Crystal & Symmetry & System & measured & Theory & Remark & Result \\
\hline
FeHfSi & P4/nmm, #129 & - & - & MACE-MPA-0 (machine-learned potential) & - & average volume per atom 15.0 Å³/atom \\
Cu$_3$AsSeS$_3$ & Aem2, #39 & - & - & vdW-DF2 & doubtful: it includes the strain energy of another functional's geometry & energy relative to the ordered Cm structure 0.500 meV/atom \\
ZrAgP$_2$ & P4/nmm, #129 & - & - & MACE-MPA-0 (machine-learned potential) & - & formation energy -0.62 eV/atom \\
V$_3$Pb$_2$O$_8$ & C2/m, #12 & - & - & SevenNet-l3i5 (machine-learned potential) & - & G$_{VRH}$ 22.47 GPa; VRH Young's modulus 61.53 GPa; polycrystalline Poisson's ratio ν (Hill average) 0.369; longitudinal wave velocity of the polycrystalline aggregate 4.136 km s⁻¹; transverse wave speed c$_T$ in a polycrystalline solid 1.886 km s⁻¹; elastic Debye temperature θ$_D$ 262.2 K \\
ZnNa$_2$Br$_4$ & Cmmm, #65 & -1% biaxial strain in the (001) plane & unstrained ZnNa2Br4 (Pnma): volume = 29.81 Å³/atom (diffraction) & r²SCAN & - & average volume per atom 27.4 Å³/atom \\
Ga$_3$U & Pm$\bar{3}$m, #221 & - & formation enthalpy = -102 kJ/mol (Cu3Au type, 298 K, dynamic differential calorimetry) & LDA & - & formation energy -0.17 eV/atom \\
Bi$_2$FeSrO$_6$ & R3, #146 & +1% uniaxial strain along [0001] & - & MS1 & - & largest atomic spin magnetic moment 4.044 μ_B \\
Al$_3$Hg$_2$ & P$\bar{3}$m1, #164 & - & - & r2SCAN+D3(BJ)+SOC & - & density of states within about 0.2 eV of the Fermi energy 0.334 states/eV per atom \\
Gd2S3-type Y2O3 & Pnma & -2% uniaxial strain along [010] & unstrained Y2O3 (Ia-3): density = 5.01 g/cm³ (298 K) & HSE06 & - & lattice parameter along the a axis 5.976 Å; unit-cell edge length b 3.238 Å; c lattice constant 13.01 Å; volumetric mass density 5.957 g/cm^3; avg. NN distance r$_{NN}$ 2.246 Å; shortest O–neighbor distance in the first coordination shell 2.197 Å \\
Pb$_3$Mg$_3$Se$_2$Te$_4$ & P3m1, #156 & - & - & TASK & - & hole effective mass (harmonic mean over directions) 0.938 m_0 \\
SnY$_4$SbS$_2$ & P2/m, #10 & -2.4% biaxial strain in the (010) plane, other dimensions held & - & r2SCAN+SOC & - & density of states within about 0.2 eV of the Fermi energy 0.286 states/eV per atom \\
Al$_2$ZnPd$_5$ & Cmmm, #65 & - & - & HSE06 & - & calculated bandgap 0.00 eV \\
Sn$_3$Cd$_4$S$_2$Te$_5$ & Cm, #8 & - & - & PBEsol & doubtful: the gap is so narrow that the bands may be inverted & hole effective mass (harmonic mean over directions) 0.382 m_0 \\
Ni$_4$NbZr$_2$Si$_4$ & Imm2, #44 & - & - & r²SCAN & - & average volume per atom 13.8 Å³/atom \\
Al$_2$RhNiRu$_2$ & P4mm, #99 & at 5 GPa & - & PET-MAD-S 1.6 (machine-learned potential) & - & average volume per atom 12.6 Å³/atom \\
CaF2 & Fm-3m & +0.5% uniaxial strain along [111] & unstrained CaF2 (fluorite, Fm-3m): band gap = 12.2 eV (low temperature) & DD-r2SCANH & - & calculated bandgap 12.69 eV \\